PBE predicts that Sc2TaNbO8 [P1] has a volume of 11.3 Å³ per atom.
PET-OMat-S+D3(BJ) (machine-learned potential) predicts that Ga2In3AlSe4S2 [Cm] has a volume of 25.9 Å³ per atom.
PBE predicts that VTiO4 [Cm] has a volume of 11.9 Å³ per atom.
PBE predicts that BiCu [P63/mmc] has a volume of 22.0 Å³ per atom.
PBE predicts that K4SeS4 [P-43m] has a volume of 31.5 Å³ per atom.
r2SCAN gives NiTaB2 [Pnma] a volume of 9.5 Å³ per atom. In the lab, it shows a volume of 9.58 Å³/atom (diffraction).
SevenNet-0+D3(BJ) (machine-learned potential) predicts that portlandite CaH2O2 has a volume of 10.6 Å³ per atom. Measurements on CaH2O2 (P-3m1) find a volume of 10.96 Å³/atom (diffraction).
SevenNet-l3i5 (machine-learned potential) gives Cd3Te2Se [Cm] a volume of 34.3 Å³ per atom.
LDA gives W2Ta [Fmmm] a volume of 15.9 Å³ per atom.
PET-OMAD-S (machine-learned potential) gives SnSi5 [P3m1] a volume of 22.1 Å³ per atom.
PBEsol predicts that Al2InN2P [P3m1] has a volume of 15.2 Å³ per atom.
PBEsol predicts that Cu3Ni [Pm-3m] has a volume of 11.1 Å³ per atom.
MACE-MPA-0 (machine-learned potential) predicts that ZnMg3S4 [P4/mmm] has a volume of 17.5 Å³ per atom.
GFN1-xTB (tight binding) gives Ag4BrCl3 [P-43m] a volume of 28.7 Å³ per atom.
GFN1-xTB (tight binding) gives rock-salt PbSe a volume of 26.0 Å³ per atom. Measurements on it find a volume of 28.67 Å³/atom (298 K, diffraction).
MACE-MPA-0 (machine-learned potential) gives Sn2SiGeO8 [Imm2] a volume of 10.7 Å³ per atom.